1T'-MoTe2 by r2SCAN+D4 → volume 26 A^3/atom; vs experiment: MoTe2 (P63/mmc): volume 24.96 Å³/atom (diffraction)
δ-CaTeO3 by r2SCAN+rVV10 → modulus of rigidity (G) 17 GPa, Young's modulus 42 GPa
ZnAl2S4 in P-3m1, No. 164 by r2SCAN+D4 → E_f -1.1 eV atom⁻¹
Ti3WAl2Si6 in Cm, No. 8 by DFT-r2SCAN → modulus of rigidity (G) 114 GPa, Young's modulus 274 GPa
Tl3In3WO12 in R3, No. 146 by DFT-r2SCAN → volume 13 A^3/atom
Ca2YCuS4 in Pnma, No. 62 by DFT-r2SCAN → ρ_calc 3.33 g/cm^3, energy relative to competing phases 51 meV atom⁻¹, crystal binding energy relative to isolated atoms 4.99 eV atom⁻¹
BiInS2 in P2_1/m, No. 11, (1 0 0)-oriented surface by DFT-r2SCAN (remark: on (100), next to In and S) → Ea(H2(g) dissociative adsorption, r2SCAN) 0.88 eV, r²SCAN co-adsorption energy of adjacent H2 fragments 0.62 eV, ETS for H2 dissociation in r2SCAN 0.88 eV
OsSbP in P2_1/c, No. 14 by DFT-HSE06 → calculated band gap Eg 1.0 eV
InW3Te3 in P6_3/m, No. 176 by DFT-r2SCAN → ρ_calc 9.37 g/cm^3, energy relative to competing phases 99 meV atom⁻¹, crystal binding energy relative to isolated atoms 4.83 eV atom⁻¹, density of states at the Fermi energy 0.06 per eV per atom
KTiIO6 in P312 by DFT-HSE06 → calculated Eg^dir 3.99 eV, calculated band gap with SOC 3.80 eV
Y2CrO6 in P21/m by DFT-HSE06 → calculated Eg^dir 3.32 eV
MgGa2GeN4 in I-42m, No. 121 by DFT-HSE06 → calculated band gap Eg 3.4 eV
Bi2Zr5O13 in P-1, No. 2 by DFT-r2SCAN → K0 194 GPa
ThGeO4 in P2_1/c, No. 14, (1 1 0)-oriented surface by DFT-r2SCAN → surface energy σ 0.7 J m⁻²
LuV6S8 in P2/c, No. 13 by DFT-HSE06 → calculated band gap Eg 0.8 eV
Li3CdAsSe in R-3m by G₀W₀@r2SCAN (with r2SCAN's spin-orbit coupling added) → calculated minimum direct band gap (G0W0+SOC) 1.95 eV, calculated energy difference between the lowest direct and fundamental quasiparticle gaps (G₀W₀ including spin–orbit coupling) 0.00 eV
TaO2F in P4/mmm, No. 123 by DFT-r2SCAN → Wulff-averaged surface energy 0.58 J m⁻², percentage area of the main crystallographic form in the equilibrium habit 81 %, flatness of the equilibrium crystal habit 1, sphericity (Wulff construction) 0.76, formation energy of a 5-nanometer particle -3.166 eV atom⁻¹
Fe2VGa in Fm-3m, No. 225 by r2SCAN+rVV10 → K0 163 GPa
Pb31Se32S in C2/m, No. 12 by HSEsol → volume 28 A^3/atom
PuO2(SO4) in P2_1/c, No. 14 by r2SCAN+rVV10 → E_f -2.1 eV atom⁻¹
NiO2 in Fd-3m, No. 227 by r2SCAN+U → calculated Eg^dir 1.83 eV
Ag3PS4 in Pmn2_1, No. 31 by DFT-HSE06 → E_f -0.3 eV atom⁻¹
Na3Li2NbO4(O2) in C2/c, No. 15 by DFT-r2SCAN → volume 12 A^3/atom
Sc2FeIr in Fm-3m, No. 225 by DFT-r2SCAN → E_f -0.5 eV atom⁻¹
Bi2Sc4N3 in P-3m1, No. 164 by DFT-r2SCAN → modulus of rigidity (G) 28 GPa, Young's modulus 73 GPa
Sc2Zr3Pb2B8 in P-6m2 by DFT-PBEsol → E_f -0.9 eV atom⁻¹
KNbTe2 in P63/mmc by r2SCAN+rVV10 → volume 28 A^3/atom
BeSi2CN2 in Cmc2_1, No. 36 by DFT-HSE06 → volume 9 A^3/atom
K2TiCl4 in C2/c, No. 15 by r2SCAN+U → E_f -2.1 eV atom⁻¹
Lu2Ti3O7S2 in Cmc2_1, No. 36 by DFT-HSE06 → volume 14 A^3/atom
Sn4B2O11 in P2, No. 3 by DFT-r2SCAN → volume 11 A^3/atom
Ge2TeBr2 in R-3m, No. 166 by rev-vdW-DF2 → volume 29 A^3/atom